DFT results

Within WC, a sheet of Ge2SeS is found to have a calculated bandgap energy of 1.1 eV.
Within HSEsol, SnSi3 in #160 is found to have a calculated bandgap energy of 0.6 eV.
GaAl4P4As in #8 was studied in DFT (PBE), where its calculated bandgap energy equals 1.5 eV.
RuSi in P-6m2 was studied in AM05, where its calculated bandgap energy equals 0.0 eV. Measurements on RuSi (P213) find a band gap of 0.31 eV (activated resistivity).
Within DFT (r2SCAN), a (010)-oriented surface of tantalum(V) oxide in #65 (19.5-Å-thick slab) is found to have a calculated bandgap energy of 1.3 eV. Experiment gives bulk Ta2O5 (phase not stated) a band gap of 4.2 eV (300 K).
Within GFN1-xTB (tight binding), GeSi7 in #42 is found to have a calculated bandgap energy of 0.3 eV.
A (100)-oriented surface of YSc2In3N6 in #12 (20.9-Å-thick slab) was studied in DFT (PBEsol), where its calculated bandgap energy equals 1.4 eV.
Cd2ZnS2Se in #119 was studied in rev-vdW-DF2, where its calculated bandgap energy equals 0.9 eV.